First-principles data

Experiment gives PtSi (Pnma) a volume of 14.79 Å³/atom (diffraction). At the vdW-DF-cx level, PtSi (P2$_1$3) shows a mean atomic volume of 15 A^3/atom.

At the PBEsol level, W$_3$Ru$_8$Al (R3m) shows a mean atomic volume of 15 A^3/atom.

When Pt3Mn (Pm-3m) is measured, the volume is 14.83 Å³/atom (diffraction). At the LDA level, Cu3Au-type Pt$_3$Mn shows a mean atomic volume of 14 A^3/atom.

According to SevenNet-l3i5 (machine-learned potential), ThB$_{12}$ (Fm-3m) (2.5 GPa) has a mean atomic volume of 8 A^3/atom.

At the PET-OMat-S (machine-learned potential) level, ordered Ba$_{0.5}$Sr$_{0.5}$TiO$_3$ (I4mm) ((100) in-plane biaxial strain of -2%) shows a mean atomic volume of 13 A^3/atom.

At the PET-OMAD-S (machine-learned potential) level, LiZnAuSn (F-43m) (4.5 GPa) shows a mean atomic volume of 16 A^3/atom.

At the PBEsol level, ordered Al$_{0.25}$Ga$_{0.75}$Sb (P-43m) shows a mean atomic volume of 29 A^3/atom.

According to r2SCAN, ordered Hf$_{0.25}$Zr$_{0.5}$Ti$_{0.25}$O$_2$ (Cm) ((010) in-plane biaxial strain of +1.5%) has a mean atomic volume of 14 A^3/atom.

According to WC, ordered Sc$_{0.75}$In$_{0.25}$N (Pm-3m) has a mean atomic volume of 12 A^3/atom.

According to PET-OMAD-S (machine-learned potential), MnWCoNi (Fmmm) ((001) in-plane biaxial strain of +1.5%) has a mean atomic volume of 12 A^3/atom.

According to PET-OMat-S (machine-learned potential), FePt$_2$Ni (P3m1) has a mean atomic volume of 14 A^3/atom.

At the SevenNet-l3i5 (machine-learned potential) level, TaSi$_3$C$_2$Ge$_2$ (Pm) shows a mean atomic volume of 16 A^3/atom.

At the PBEsol level, TaMoN$_2$ (P-6m2) (6 GPa) shows a mean atomic volume of 10 A^3/atom.

According to PBE, CsLa$_2$CAs (P4mm) has a mean atomic volume of 39 A^3/atom.

In experiments on SnSe2 (P-3m1) at ambient pressure, the volume is 25.73 Å³/atom (diffraction). At the PBE+rVV10L level, 1T-SnSe2 (P-3m1) (at 8 GPa) shows a mean atomic volume of 22 A^3/atom.

According to revPBE+D3(BJ), ordered ZnS$_{0.5}$Se$_{0.5}$ (Cm) has a mean atomic volume of 21 A^3/atom.

At the WC level, HfTiMoN$_3$ (P3m1) shows a mean atomic volume of 10 A^3/atom.

According to PBEsol, WGeO$_4$ (Cmmm) has a mean atomic volume of 10 A^3/atom.

At the SevenNet-l3i5 (machine-learned potential) level, ordered Zr$_{0.5}$Hf$_{0.5}$O$_2$ (Pmmn) shows a mean atomic volume of 12 A^3/atom.

According to PBE, BaPbTi$_2$O$_6$ (Amm2) has a mean atomic volume of 13 A^3/atom.

According to LDA, ordered In$_{0.5}$Ga$_{0.5}$Se$_{0.25}$Te$_{0.75}$ (Fmm2) (3 GPa) has a mean atomic volume of 25 A^3/atom.

According to PBEsol, FeB-type TiSi (Pnma) (-0.8% biaxial strain in the (010) plane) has a mean atomic volume of 14 A^3/atom.

According to PET-OMat-S (machine-learned potential), spinel CoNi2S4 (Fd-3m) (at 12 GPa) has a mean atomic volume of 14 A^3/atom.

According to PBE+U, Sr$_2$CrV$_2$O$_9$ (Cc) has a mean atomic volume of 14 A^3/atom.